MnP-type PtSi, substitutional Ga on the Pt site (GaPt), on 1 of 16 sublattice sites by PBE → DOS near E<sub>F</sub> (about ±0.4 eV) 0.284 states/eV per atom
SnBeS<sub>2</sub> (No. 8), 2D slab, 2-layer-thick film by LDA (remark: doubtful) → ionization potential 6.16 eV
α-GeSe (No. 62), 2D slab, 4-layer-thick film by PBE0@PBE → calculated minimum direct band gap 2.018 eV; vs experiment: GeSe (Pnma): smallest direct gap = 1.52 eV (nanostructure, 4 layers, diffuse reflectance)
Na<sub>2</sub>Zn<sub>2</sub>S<sub>3</sub>(010) surface (No. 14), 10.6 Å slab by SCAN (remark: doubtful: it includes the strain energy of another functional's geometry) → surface energy per unit area 0.46 J m⁻²